Simulation summary

- Ga$_{2}$Al$_{3}$P$_{2}$As$_{3}$ (space group Cm): HSE06@PBE calculated E$_{g}$ 2.09 eV
- AgGaOSe (space group R3m): LDA mass per unit volume 7.664 g cm⁻³, average nearest-neighbor distance ⟨d$_{NN}$⟩ 2.344 Å, lattice constant a 3.286 Å, cell length c 18.94 Å, mean bond length between the Se site and its 6 nearest neighbours 2.626 Å
- Cd$_{2}$AsI (space group R3m): HSE03 calculated lowest direct bandgap 0.356 eV
- rock-salt InN (space group Fm-3m), on the lattice of ScN: r2SCAN+SOC ν (Hill average) 0.284, speed of sound (longitudinal, polycrystalline) 7.204 km/s, polycrystalline transverse sound velocity 3.957 km/s, elastic-constant Debye temperature T$_{D}$ 582.7 K; vs measured: unstrained InN (wurtzite, P63mc): Debye temperature 660 K (calorimetric, calorimetry)
- In$_{4}$GaBi$_{5}$ (space group R3m), +2.25% (0001) biaxial strain: PBE volume 40.0 Å^3/atom
- Cu$_{3}$Sn (space group P6$_{3}$/mmc): LDA formation energy 0.01 eV atom⁻¹; vs measured: Cu3Sn (ε): formation enthalpy -33 kJ/mol, or -0.085 eV/atom (298 K)
- NiAg$_{3}$ (space group P4/mmm): PBEsol (remark: without LO-TO splitting) top zone-centre optical mode 222 1/cm
- MnFeRh$_{2}$ (space group P4/mmm): PW91 formation energy -0.17 eV atom⁻¹
- In$_{2}$SeS (space group P$\bar{6}$m2): HSE06 calculated E$_{g}$ 1.35 eV
- CrN (space group P$\bar{6}$m2): LDA volume 7.7 Å^3/atom; vs measured: CrN (Fm-3m): volume 8.92 Å³/atom (diffraction)
- ZrW$_{2}$VSi$_{4}$ (space group Pm): PBEsol formation energy -0.37 eV atom⁻¹
- EuPd$_{4}$B$_{4}$ (space group P4$_{2}$/n): PBE+U largest on-site spin moment 6.690 Bohr magnetons